Relaxed structures from a DFT study of GaN (P63mc) with Ca on 2.78% of the Ga sites (1.2×10²¹ cm⁻³); periodic array of neutral dopants, at the undoped r2SCAN lattice

They can include metastable forms, forms that only their symmetry keeps from distorting, and reference structures, such as a clean host or a free molecule. Many lattices were held, and may come from another functional.

A doped cell (1 Ca, 35 Ga and 36 N atoms, net moment 1 μB), relaxed in r2SCAN on the undoped crystal's lattice:
72
Lattice="4.7758 -8.2719 0 -4.7758 -8.2719 0 0 0 -10.3689" pbc="T T T"
Ga 0.001 -14.706 -10.356
Ga 0.001 -9.191 -10.366
Ga 0.001 -3.677 -10.367
N 0.001 -14.707 -8.354
N -1.613 -11.938 -8.434
N 1.614 -11.938 -8.434
N -3.185 -9.216 -8.435
N 0.001 -9.191 -8.411
N 3.187 -9.216 -8.434
N -1.571 -6.42 -8.435
N 1.573 -6.42 -8.435
N 0 -3.677 -8.411
Ga 0 -12.814 -7.817
Ga -1.594 -10.112 -7.775
Ga 1.595 -10.112 -7.775
Ga -3.136 -7.381 -7.819
Ga 0.001 -7.35 -7.775
Ga 3.137 -7.381 -7.819
Ga -1.59 -4.595 -7.777
Ga 1.591 -4.595 -7.777
Ga 0.001 -1.84 -7.777
N 0.001 -12.592 -5.919
N -2.939 -7.494 -5.921
N 2.94 -7.494 -5.921
N -1.589 -10.11 -5.826
N 1.591 -10.111 -5.826
N 0.001 -7.355 -5.826
N -1.594 -4.597 -5.818
N 1.595 -4.597 -5.818
N 0.001 -1.835 -5.818
Ca 0.001 -14.711 -5.28
Ga -1.605 -11.922 -5.169
Ga 1.606 -11.922 -5.168
Ga -3.165 -9.219 -5.169
Ga 0.001 -9.192 -5.192
Ga 3.167 -9.219 -5.168
Ga -1.56 -6.435 -5.168
Ga 1.561 -6.435 -5.168
Ga 0 -3.677 -5.184
N -1.589 -11.949 -3.22
N 1.59 -11.949 -3.22
N -3.183 -9.189 -3.22
N 0.001 -9.191 -3.24
N 3.184 -9.189 -3.22
N -1.593 -6.436 -3.22
N 1.595 -6.435 -3.22
N 0.001 -3.677 -3.237
N 0.001 -14.706 -3.04
Ga -1.587 -10.108 -2.591
Ga 1.589 -10.108 -2.591
Ga 0.001 -7.357 -2.591
Ga -1.59 -4.595 -2.592
Ga 1.592 -4.594 -2.592
Ga 0.001 -1.84 -2.592
Ga 0.001 -12.874 -2.548
Ga -3.188 -7.35 -2.547
Ga 3.19 -7.35 -2.547
N 0 -12.853 -0.591
N -1.587 -10.108 -0.645
N 1.588 -10.108 -0.645
N -3.171 -7.36 -0.591
N 0.001 -7.358 -0.645
N 3.172 -7.36 -0.59
N -1.587 -4.593 -0.645
N 1.588 -4.593 -0.645
N 0.001 -1.844 -0.646
Ga -1.602 -11.941 -0.005
Ga 1.603 -11.941 -0.005
Ga -3.182 -9.205 -0.005
Ga 3.184 -9.205 -0.005
Ga -1.579 -6.428 -0.006
Ga 1.581 -6.428 -0.006
